DFT results

Formula, Symmetry, System, experimental value, Functional, Result
NaBC, "P6_3/mmc, no. 194", -, -, DFT (r2SCAN), cell length a 2.807 Å; unit-cell edge length c 8.313 Å; density 2.682 g/cc; average nearest-neighbor distance 1.959 Å; minimum first-shell distance around C 1.621 Å; first-shell C bond distance (max.) 1.621 Å
GaAl3N3P, "Amm2, no. 38", at 15 GPa, -, DFT (r2SCAN), cell length a 3.214 Å; lattice parameter b 6.540 Å; unit-cell edge length c 8.936 Å; density 3.955 g/cc; average nearest-neighbor distance 1.932 Å; minimum first-shell distance around N 1.886 Å
Hg3Zn5S5Se3, "P3m1, no. 156", +1.2% biaxial strain in the (0001) plane, -, DFT (r2SCAN), cell length a 4.037 Å; unit-cell edge length c 26.47 Å; density 5.893 g/cc; average nearest-neighbor distance 2.423 Å; minimum first-shell distance around Se 2.438 Å; first-shell Se bond distance (max.) 2.632 Å
GaAl2BP4, "R3m, no. 160", -2.4% biaxial strain in the (0001) plane, -, DFT (r2SCAN), cell length a 3.627 Å; unit-cell edge length c 37.12 Å; density 3.044 g/cc; average nearest-neighbor distance 2.192 Å; minimum first-shell distance around Al 2.286 Å; first-shell Al bond distance (max.) 2.373 Å
Al2GeSe, I-42d, +3% biaxial strain in the (001) plane, -, DFT (r2SCAN), cell length a 5.895 Å; unit-cell edge length c 11.25 Å; density 3.493 g/cc; average nearest-neighbor distance 2.483 Å; minimum first-shell distance around Se 2.581 Å; first-shell Se bond distance (max.) 2.581 Å
TeP2O6F2, "P-3, no. 147", +0.5% biaxial strain in the (0001) plane, -, HSE06+D3, cell length a 5.239 Å; unit-cell edge length c 6.770 Å; density 3.338 g/cc; average nearest-neighbor distance 1.574 Å; minimum first-shell distance around Te 2.135 Å; first-shell Te bond distance (max.) 2.135 Å
Hf2N, "P-3m1, no. 164", -, -, DFT (r2SCAN), cell length a 3.225 Å; unit-cell edge length c 5.162 Å; density 13.25 g/cc; average nearest-neighbor distance 2.259 Å; shortest Hf–X distance (X any atom) 2.259 Å
Ge2SnS2Se, Cm, -, -, DFT (PBEsol), cell length a 6.762 Å; lattice parameter b 3.898 Å; unit-cell edge length c 9.830 Å; density 5.218 g/cc; average nearest-neighbor distance 2.657 Å; average bond length from Se to its 3 closest atoms 2.677 Å
Ti3Mo2Pt, "P4/mmm, no. 123", at 6 GPa, -, DFT (r2SCAN), cell length a 3.144 Å; unit-cell edge length c 9.226 Å; density 9.664 g/cc; average nearest-neighbor distance 2.690 Å; minimum first-shell distance around Ti 2.677 Å; first-shell Ti bond distance (max.) 3.144 Å
Pd3Cu2Ge, "Cmmm, no. 65", -3% uniaxial strain along [010], -, DFT (r2SCAN), cell length a 4.055 Å; lattice parameter b 11.45 Å; unit-cell edge length c 3.518 Å; density 10.55 g/cc; average nearest-neighbor distance 2.581 Å; minimum first-shell distance around Ge 2.563 Å
Ca3SnSe4, "P4/mmm, no. 123", at 1 GPa, -, hybrid DFT (HSE06), cell length a 4.192 Å; unit-cell edge length c 11.90 Å; density 4.407 g/cc; average nearest-neighbor distance 2.959 Å; minimum first-shell distance around Se 2.950 Å; first-shell Se bond distance (max.) 2.999 Å
Y2AlSi2, "Immm, no. 71", -, "a = 4.05, b = 5.748, c = 8.663 Å (diffraction, on the paper's own axes)", DFT (r2SCAN), cell length a 4.077 Å; lattice parameter b 5.710 Å; unit-cell edge length c 8.750 Å; density 4.255 g/cc; average nearest-neighbor distance 2.686 Å
TaNb2Mo5, I4/mmm, -0.5% biaxial strain in the (001) plane, -, DFT (r2SCAN), cell length a 4.505 Å; unit-cell edge length c 12.86 Å; density 10.78 g/cc; average nearest-neighbor distance 2.760 Å; minimum first-shell distance around Ta 2.757 Å; first-shell Ta bond distance (max.) 2.757 Å
Rb2Ag2SeTe, "P-6m2, no. 187", -, -, DFT (r2SCAN), cell length a 4.704 Å; unit-cell edge length c 10.06 Å; density 5.107 g/cc; average nearest-neighbor distance 3.022 Å
RbMg3ZnPAs2, "Pmm2, no. 25", -, -, DFT (r2SCAN), cell length a 4.259 Å; lattice parameter b 4.408 Å; unit-cell edge length c 10.40 Å; density 3.441 g/cc; average nearest-neighbor distance 2.717 Å
Sr3CaZn2, P4/mmm, -, -, DFT (r2SCAN), cell length a 3.932 Å; unit-cell edge length c 13.85 Å; density 3.363 g/cc; average nearest-neighbor distance 3.442 Å
CsRbK2OI2, I4mm, -, -, DFT (r2SCAN), cell length a 5.427 Å; unit-cell edge length c 18.49 Å; density 3.454 g/cc; average nearest-neighbor distance 2.998 Å
Sn3SiGe4, "Amm2, no. 38", -, -, DFT (r2SCAN), cell length a 4.231 Å; lattice parameter b 8.464 Å; unit-cell edge length c 12.03 Å; density 5.202 g/cc; average nearest-neighbor distance 2.535 Å; minimum first-shell distance around Si 2.518 Å
LaCuSnS3, "P2_1/m, no. 11", +2% biaxial strain in the (001) plane, -, DFT (PBEsol), cell length a 4.116 Å; lattice parameter b 10.99 Å; unit-cell edge length c 6.468 Å; density 4.989 g/cc; average nearest-neighbor distance 2.464 Å; minimum first-shell distance around Cu 2.307 Å
Nb4Au3, P6/mmm, -, -, DFT (r2SCAN), cell length a 5.314 Å; unit-cell edge length c 5.106 Å; density 12.80 g/cc; average nearest-neighbor distance 2.663 Å; average Nb nearest-neighbor distance 2.668 Å
TaNi2Si2, Fmmm, -, -, DFT (r2SCAN), cell length a 5.058 Å; lattice parameter b 5.056 Å; unit-cell edge length c 9.895 Å; density 9.306 g/cc; average nearest-neighbor distance 2.337 Å; average bond length from Ta to its 16 closest atoms 2.914 Å
K2CaMgAs2, P-4m2, -, -, DFT (r2SCAN), cell length a 4.804 Å; unit-cell edge length c 7.757 Å; density 2.712 g/cc; average nearest-neighbor distance 3.029 Å
Ti4ZnInN2, P-6m2, -1% uniaxial strain along [1-100], -, DFT (r2SCAN), cell length a 3.021 Å; unit-cell edge length c 13.67 Å; density 6.112 g/cc; average nearest-neighbor distance 2.274 Å; minimum first-shell distance around N 2.067 Å; first-shell N bond distance (max.) 2.086 Å
Mo2Rh, I4/mmm, -, -, DFT (r2SCAN), cell length a 2.698 Å; unit-cell edge length c 12.33 Å; density 10.91 g/cc; average nearest-neighbor distance 2.698 Å